{"formula": "Ca2PdZn2", "sg": "Immm", "xc": "N12", "cell volume per atom [Å³ per atom]": 21.7}
{"formula": "CrAu3", "sg": "Pm-3m", "xc": "SevenNet-l3i5 (machine-learned potential)", "cell volume per atom [Å³ per atom]": 17.6}
{"formula": "MgZn3Y2Si4", "sg": "Fmmm", "xc": "r2SCAN-L", "cell volume per atom [Å³ per atom]": 17.9}
{"formula": "ZnCuSn2P3Sb", "sg": "P1", "xc": "PET-OMAD-S (machine-learned potential)", "cell volume per atom [Å³ per atom]": 23.2}
{"formula": "CaS2O6", "sg": "R3", "xc": "PBEsol+D3(BJ)", "cell volume per atom [Å³ per atom]": 16.3}
{"formula": "RbNaSn2Cl6", "sg": "R3", "xc": "r²SCAN", "cell volume per atom [Å³ per atom]": 32.6}
{"formula": "Sc3Ru2Al", "sg": "P4/mmm", "xc": "GGA-PBEsol", "cell volume per atom [Å³ per atom]": 17.0}
{"formula": "Cd3HgTe4", "sg": "R3m", "xc": "SG4", "cell volume per atom [Å³ per atom]": 34.3}
{"formula": "Ga4Ge4TeS3", "sg": "Pm", "xc": "DFT-LDA", "cell volume per atom [Å³ per atom]": 23.2}
{"formula": "SrOBr", "sg": "C2/m", "xc": "r2SCAN+D3(BJ)", "cell volume per atom [Å³ per atom]": 24.4}
{"formula": "TaNbGe", "sg": "Fmmm", "case": "+1% uniaxial strain along [001]", "xc": "HSE", "cell volume per atom [Å³ per atom]": 16.9}
{"formula": "Y10PN", "sg": "P2/m", "xc": "HSE", "cell volume per atom [Å³ per atom]": 29.3}
{"formula": "CuAgHgI4", "sg": "I-4", "xc": "HISS", "cell volume per atom [Å³ per atom]": 36.3}
{"formula": "WPt2Cu", "sg": "Pmmm", "xc": "r²SCAN", "cell volume per atom [Å³ per atom]": 14.4}
{"formula": "Sc4ZrRh", "sg": "P4/mmm", "xc": "TM", "cell volume per atom [Å³ per atom]": 21.7}
{"formula": "CaAlIn5", "sg": "P4/mmm", "xc": "GGA-PBEsol", "cell volume per atom [Å³ per atom]": 24.9}
{"formula": "Cu2SiSe3", "sg": "Imm2", "case": "P = 2 GPa", "xc": "GGA-PBEsol", "cell volume per atom [Å³ per atom]": 19.8}
{"formula": "ZrReSi", "sg": "P-62m", "xc": "r2SCAN+D3(BJ)-ATM+SOC", "cell volume per atom [Å³ per atom]": 15.9}
{"formula": "In3N2P", "sg": "P3m1", "case": "uniaxial strain ∥ [11-20]: +2%", "xc": "SevenNet-0 (machine-learned potential)", "cell volume per atom [Å³ per atom]": 19.2}
{"formula": "RbLi2BiBr3Cl3", "sg": "P1", "case": "(100) plane strained biaxially by -1%", "xc": "PET-MAD-S 1.6 (machine-learned potential)", "cell volume per atom [Å³ per atom]": 31.8}
{"formula": "YScCdAg", "sg": "P4mm", "xc": "r²SCAN", "cell volume per atom [Å³ per atom]": 22.9}
{"formula": "La2AgIn3", "sg": "P3m1", "case": "P = 4.5 GPa", "xc": "GGA-PBEsol", "cell volume per atom [Å³ per atom]": 24.9}
{"formula": "TiCuSi2", "sg": "P4/nmm", "xc": "MS-B86bl", "cell volume per atom [Å³ per atom]": 13.6}
{"formula": "CuScSe2", "sg": "P4/mmm", "xc": "MS1", "cell volume per atom [Å³ per atom]": 19.4}
{"formula": "MnAuGa", "sg": "P63/mmc", "xc": "r²SCAN", "cell volume per atom [Å³ per atom]": 16.4}
{"formula": "CsRb2InBr3Cl", "sg": "Pm", "case": "(001) plane strained biaxially by -0.8%", "xc": "r²SCAN", "cell volume per atom [Å³ per atom]": 40.7}
{"formula": "Zr3ON", "sg": "R32", "xc": "SevenNet-0 (machine-learned potential)", "cell volume per atom [Å³ per atom]": 14.4}
{"formula": "TaVSn2", "sg": "I4mm", "case": "P = 1 GPa", "xc": "r2SCAN+rVV10+SOC", "cell volume per atom [Å³ per atom]": 20.3}
{"formula": "CrSi2-type tantalum digermanide", "case": "P = 15 GPa", "xc": "TM", "cell volume per atom [Å³ per atom]": 14.6, "lab value": "TaGe2 (P6222) at ambient pressure: volume 15.79 Å³/atom (diffraction)"}
{"formula": "Cs2TaOBr4Cl", "sg": "I4mm", "xc": "GGA-PBEsol", "cell volume per atom [Å³ per atom]": 32.3}
{"formula": "aluminum(II) oxide (AlO)", "sg": "I4/mmm", "xc": "r²SCAN", "cell volume per atom [Å³ per atom]": 12.8}
{"formula": "ordered GaAs0.5Sb0.5", "sg": "P-4m2", "case": "(001) plane strained biaxially by +0.75%", "xc": "PET-OMAD-S+D3(BJ) (machine-learned potential)", "cell volume per atom [Å³ per atom]": 24.8}